First-principles data

Pt2CaBa2 [P4/mbm] / r2SCAN / reflectance (450 nm): 39 % / reflectance (550 nm): 36 % / reflectance (633 nm): 35 % / reflectance (650 nm): 35 %
NiCuTe4 [C2/m] / r2SCAN / interband ε2 (0.5 eV): 91 / interband ε2 (0.75 eV): 76 / interband ε2 (1 eV): 55 / interband ε2 (1.25 eV): 41 / interband ε2 (1.5 eV): 28 / interband ε2 (2 eV): 17
In2Se [Cmcm] / r²SCAN+rVV10 / resistivity times mean free path along worst axis: 43.4 ×10⁻¹⁶ Ω m²
VCa2F8 [C2/m] / r²SCAN+U / bulk over shear modulus: 2.61 / longitudinal sound speed: 5.90 km/s / transverse sound speed: 2.97 km/s / mean sound speed: 3.33 km/s / Debye temperature: 421 K / minimum lattice thermal conductivity: 1.2 W/(m K)
Mo13Mn3 [Amm2] / r2SCAN / states at the Fermi level: 0.68 per eV per atom
Ag2SiTe3 [Cmc21] / r²SCAN+rVV10 / field gradient Vzz (Ag): 3.28 ×10²¹ V/m² / field gradient's asymmetry (Ag): 0.66 / field gradient Vzz (Si): -2.62 ×10²¹ V/m² / field gradient's asymmetry (Si): 0.90
PdBi2Ag2O6 [C2/m] / r²SCAN shifted to the HSE06 gap / calculated onset above band gap: 0.29 eV / onset of direct absorption at 10 per μm: 2.21 eV / direct absorption at 589 nm: 5.8 per μm / efficiency of an ideal solar cell 0.5 μm thick by direct absorption: 23.1 %
UAlSr2S6 [P21/c] / HSE06 / calculated band gap: 2.31 eV
PaSc3Tl3S8 [R-3m] / r²SCAN+rVV10 / sizes of spin moments (with spin-orbit coupling, Pa): 0.70 μB
BeS [P63mc] / r2SCAN / gap slope with pressure: -21.4 meV/GPa / calculated gap slope with log volume: 2.08 eV / calculated least direct gap slope with log volume: 0.64 eV / hydrostatic bulk modulus: 97.4 GPa; vs experimental value: BeS (F-43m): bulk modulus 105 GPa
Bi2La3Se [P-3m1] / r²SCAN+rVV10 / states at the Fermi level: 0.36 per eV per atom
Sc6Al2N [Fm-3m] / r2SCAN (remark: metallic, and in good metals electrons carry most of the heat) / bulk over shear modulus: 1.52 / longitudinal sound speed: 6.95 km/s / transverse sound speed: 4.11 km/s / mean sound speed: 4.56 km/s / Debye temperature: 505 K / minimum lattice thermal conductivity: 1.2 W/(m K)
Sc2Y2Si2N [I4/mmm] / r2SCAN / electrons per atom (filled shells, N 2p): 4.2 / band centre from the Fermi level (filled shells, N 2p): -4.36 eV
ZrMg6Y2 [P6/mmm] / r2SCAN / resistivity times mean free path along worst axis: 23.0 ×10⁻¹⁶ Ω m² / spin polarisation of current: -17 %
scheelite HoLiF4 / r2SCAN / distance to the next valence band: 0.00 eV
Ag2Ca4N [I41/amd] / r2SCAN / mean Bader charge (Ca): 1.31 e / mean Bader charge (Ag): -1.59 e / mean Bader charge (N): -2.07 e